SCAN+rVV10 predicts that MnPdPtO6 in P-31c (spins alternating (0001) planes) has a volume of 11.0 Å³ per atom.

PBEsol gives RuPtCoAl3 in P4mm (-1.5% biaxial strain in the (001) plane) a volume of 12.7 Å³ per atom.

CHGNet 0.3.0 (machine-learned potential) predicts that Sr₃C in Cmme (under an applied pressure of 2 GPa) has a volume of 31.9 Å³ per atom.

PET-OMat-S (machine-learned potential) predicts that V₂WTaGeSi in Pm has a volume of 14.7 Å³ per atom.

r2SCAN+SOC gives NiAs-type NbS in P6₃/mmc (uniaxial [112̄0] strain of -2.25%) a volume of 15.5 Å³ per atom. Experimentally, unstrained NbS (P63/mmc) has a volume of 15.42 Å³/atom (diffraction).

r2SCAN+rVV10 gives Fe₁₃Ba₂O₂₂ in Cmce a volume of 11.0 Å³ per atom.

PET-OMat-S (machine-learned potential) predicts that PdRbCsSe₂ in C2/m (C2/m ordered phase, 71% dissimilar pairs) has a volume of 32.1 Å³ per atom.

MACE-MPA-0 (machine-learned potential) predicts that NbW₅Ta₆ in Immm has a volume of 17.3 Å³ per atom.

HSE06 predicts that Pt₄ScLa₃ in P4/mmm has a volume of 22.7 Å³ per atom.

PET-OMat-S (machine-learned potential) gives Ni₄Pt₄Fe in I4/mmm a volume of 13.2 Å³ per atom.

MACE-MPA-0 (machine-learned potential) gives AlFe₆Ge₂ in P6̄2m a volume of 12.5 Å³ per atom.

r2SCAN gives ZrHfO₄ in P4/nmm a volume of 10.8 Å³ per atom.

HSE06+D3 gives hcp Ar in P6₃/mmc (under an applied pressure of 1 GPa) a volume of 34.4 Å³ per atom.

rev-vdW-DF2 gives Sn₂Zr₃S₃Se₇ in P3m1 a volume of 24.9 Å³ per atom.

PBEsol predicts that AlRbAsH in P6₃mc has a volume of 22.9 Å³ per atom.

PBEsol gives ZnS in P6₃mc (+3% (0001) biaxial strain) a volume of 20.0 Å³ per atom. In the lab, unstrained ZnS (10-layer polytype, P63mc) shows a volume of 19.76 Å³/atom (diffraction).